Calculated properties

| crystal | symmetry | system | theory | remark | result | experiment |
|---|---|---|---|---|---|---|
| Cd$_2$SiGePAs$_3$ | P1 | - | rSCAN | - | directional harmonic mean hole mass ⟨1/m$_h$*⟩⁻¹ 0.143 m_0; Cd$_2$Si$_2$PAs$_3$–Cd$_2$Ge$_2$PAs$_3$ mixing energy (C2 endmembers as reference) -0.222 meV per atom | - |
| NiRhSi$_4$ | R-3m | - | PET-OMat-S (machine-learned potential) | - | E$_{form}$ -0.42 eV/atom | - |
| BaCu2Si | Pmmn | - | vdW-DF3-opt2 | - | DOS within ~0.2 eV of E$_F$ 0.391 states/eV per atom | - |
| Al$_6$Cu$_3$Ru | P3m1 | cadmium substitutional on aluminum (CdAl) (site 1 of 6), 1 out of 18 | DFT-LDA | - | DOS within ~0.4 eV of E$_F$ 0.233 states/eV per atom | - |
| Y$_3$Sb$_2$S | P-3m1 | - | HSE06 hybrid DFT | - | DOS within ~0.4 eV of E$_F$ 0.251 states/eV per atom | - |
| Ag$_2$PdSc$_3$ | P4/mmm | neutral scandium vacancy (VSc) (14-fold site), 24 atoms per supercell | r2SCAN meta-GGA | - | mean outward relaxation of the nearest neighbours around the defect -0.041 angstrom; largest displacement of a host atom 0.756 angstrom | - |
| Al$_5$Cu$_4$Ni | P4/mmm | - | DFT-LDA | - | DOS within ~0.2 eV of E$_F$ 0.224 states/eV per atom | - |
| V$_5$Cs$_2$O$_{13}$ | I4mm | neutral oxygen vacancy (Vac$_\text{O}$) (site 4 of 4), 40 atoms per supercell | PBEsol+DMFT | - | max. long-lived d moment (PM state) 0.891 μ_B; max. instantaneous d moment 1.623 μ_B | - |
| Ir$_3$Ca$_2$O$_8$ | R-3m | neutral iridium vacancy (VIr), 26 atoms per supercell | optB88-vdW | - | DOS within ~0.4 eV of E$_F$ 0.665 states/eV per atom | - |
| SnPd$_2$Ca(100) surface | Pna2$_1$ | 7.5 Å thin film | DFT-LDA | - | theoretical bandgap energy 0.00 eV | - |
| BaCaNi | P21/m | (010) surface, 4.2 Å film | DFT (PBEsol) | - | surface energy σ 0.58 J/m2 | - |
| In$_2$MoNaF$_6$ | P4/mmm | - | DFT (PBEsol) | - | largest local spin magnetic moment μ$_{spin}$ 2.483 μ_B | - |
| CrSbS$_3$ | Pnma | - | mBEEF | - | largest local spin magnetic moment μ$_{spin}$ 3.089 μ_B | ordered moment 2.37 μB (for Cr, neutron powder diffraction) |
| In$_3$Rh$_2$La$_3$(010) surface | C2/m | 7.2 Å thin film | HSE06 hybrid DFT | - | theoretical bandgap energy 0.00 eV | - |
| ZrTeS$_4$ | P2/m | 2D sheet, 4-layer | r²SCAN+D3(BJ) | doubtful | conduction-band effective mass 0.40 m_0 | - |
| Rh3Pt | I4/mmm | (100) surface, 5.7 Å film | r²SCAN+D3(BJ)-ATM | - | surface energy σ 2.72 J/m2 | - |